Simulation summary

We ran revPBE on trigonal AlGaInP$_3$ (space group P3m1, No. 156) and found that its calculated E$_g$ (direct) is 1.264 eV.
We ran PBE on monoclinic ordered CuAlSe$_{1.5}$Te$_{0.5}$ (space group C2, No. 5) (-0.8% [100] uniaxial strain) and found that its calculated E$_g$ (direct) is 0.819 eV.
When BiVO4 (space group P4/nbm) (+2% biaxial strain in the (001) plane) is calculated with PBEsol, the calculated E$_g$ (direct) is 1.452 eV.
When t-Se is calculated with r²SCAN, the calculated E$_g$ (direct) is 1.267 eV. In experiments on it, the smallest direct gap is 1.95 eV (at an unstated temperature).
When orthorhombic ZnSiN2 (space group Pna21) (-2% biaxial strain in the (010) plane) is calculated with GLLB-SC, the calculated E$_g$ (direct) is 5.345 eV.
We ran WC on tetragonal VTaCu$_6$Se$_8$ (space group P$\bar{4}$m2, No. 115) and found that its calculated E$_g$ (direct) is 1.134 eV.
When orthorhombic Sn$_3$Ti$_2$O$_{10}$ (space group Cmmm, No. 65) is calculated with PBEsol, the calculated E$_g$ (direct) is 1.534 eV.
We ran HSE06 on CrSi2 (space group P6422) (+1.2% uniaxial strain along [0001]) and found that its calculated E$_g$ (direct) is 1.655 eV. As measured, unstrained CrSi2 (P6222) has a smallest direct gap of 0.67 eV (optical absorption).
When tetragonal MgSnO$_2$ (space group P4mm, No. 99) is calculated with HSE06@PBE, the calculated E$_g$ (direct) is 2.786 eV.
When orthorhombic PbBa$_2$P$_2$ (space group Cmc2$_1$, No. 36) (at the lattice parameters of Ba$_2$PbAs$_2$) is calculated with r2SCAN+D3(BJ), the calculated E$_g$ (direct) is 0.771 eV.
When GeSi5N8 (space group I-4) (-0.75% uniaxial strain along [110]) is calculated with HSE06@PBE, the calculated E$_g$ (direct) is 5.506 eV.
When YInN2 (space group P4/nmm) is calculated with PBE, the calculated E$_g$ (direct) is 0.820 eV.